DFT results

wadeite-type K2TiSi3O9 / hybrid DFT (HSE06) / cell volume per atom 13 Å^3/atom [experimental value: volume 13.16 Å³/atom (diffraction)]
Ta4Nb12C15 in P3m1, no. 156 / DFT (r2SCAN) / cell volume per atom 12 Å^3/atom
Ga2Al3Sb5 in Imm2 / r²SCAN+rVV10 / cell volume per atom 29 Å^3/atom
NbIr3Ga2 in C2/m, no. 12 / DFT (PBEsol) / cell volume per atom 15 Å^3/atom
Fe5CoGe6 in P2/m, no. 10 / DFT (r2SCAN) / cell volume per atom 14 Å^3/atom
CsPaO3 in Pm-3m, no. 221 / r²SCAN+rVV10 / cell volume per atom 17 Å^3/atom
K2MgSn in P63/m / DFT (r2SCAN) / cell volume per atom 40 Å^3/atom
HfTi2N3 in C2/c, no. 15 / DFT (r2SCAN) / cell volume per atom 10 Å^3/atom
K8Ba8Nb7AsS32 in Pm, no. 6 / HSEsol / cell volume per atom 28 Å^3/atom
HfO2 in P-3m1, no. 164 / DFT (r2SCAN) / cell volume per atom 15 Å^3/atom [experimental value: HfO2 (P21/c): volume 11.53 Å³/atom (diffraction)]
ordered Cu2Se0.375S0.625 in P1, no. 1 / DFT (r2SCAN) / cell volume per atom 16 Å^3/atom
DyIn3O6 in Pcca / DFT (r2SCAN) / cell volume per atom 14 Å^3/atom
InGaO3 in R-3 / DFT (r2SCAN) / cell volume per atom 11 Å^3/atom [experimental value: InGaO3 (P63/mmc): volume 11.42 Å³/atom (diffraction)]
BN in F-43m / r²SCANh / cell volume per atom 6 Å^3/atom [experimental value: volume 5.91 Å³/atom (diffraction)]
Sc2Th3N6 in R-3c / DFT (r2SCAN) / cell volume per atom 14 Å^3/atom
CaScS2 in R-3m, no. 166 / DFT (r2SCAN) / cell volume per atom 20 Å^3/atom